Simulation summary

| formula | space group | case | theory | remark | result | expt. |
|---|---|---|---|---|---|---|
| ordered Mg0.5Cd0.5Se | P63mc | - | LDA | - | average volume per atom 26.7 A^3/atom | - |
| BiSbTe3 | R3m | - | r2SCAN+D4 | - | E_f -0.20 eV per atom | - |
| Ge2SbScS5 | P3m1 | - | rev-vdW-DF2 | - | reciprocal of the direction-averaged inverse hole effective mass 1.319 m_0 | - |
| cubic lead(II) titanate | - | - | HSE06 | - | theoretical minimum vertical band gap 2.707 eV | - |
| ordered PbS0.2Se0.8 | I4/mmm | - | PBEsol | - | average volume per atom 27.9 A^3/atom | - |
| rock salt scandium(III) nitride | - | external pressure of 10 GPa | rSCAN | - | average volume per atom 10.9 A^3/atom | ScN (Fm-3m) at ambient pressure: volume 11.46 Å³/atom (diffraction) |
| hexagonal iron monogermanide | P6/mmm | spin-unpolarized | LDA | - | average volume per atom 13.2 A^3/atom | FeGe (P213): volume 12.89 Å³/atom (diffraction) |
| ZrSi5C3Ge3 | P3m1 | - | r2SCAN | doubtful: it includes the strain energy of another functional's geometry | E_f 0.18 eV per atom | - |
| ordered AlP0.75As0.25 | P-4m2 | - | SevenNet-l3i5 (machine-learned potential) | - | E_f -0.61 eV per atom | - |
| Ru8N5 | P4/mmm | - | PBEsol | - | average volume per atom 10.7 A^3/atom | - |
| β-MnO2 | P42/mnm | -1% biaxial strain in the (001) plane | PBEsol | - | density of states N(E) averaged over approximately EF ± 0.2 eV 0.243 states/eV per atom; maximum local spin moment 2.418 μ_B; strain energy 2.741 meV per atom; mean in-plane stress σ∥ (positive = tensile) -4.559 GPa | unstrained MnO2 (rutile, P42/mnm): ordered moment 2.34 μB (for Mn, neutron scattering) |
| Cs2PbSnBr6 | Fm-3m | uniaxial [001] strain of +1.6% | r2SCAN | - | conduction-band effective mass 0.20 m_0 | - |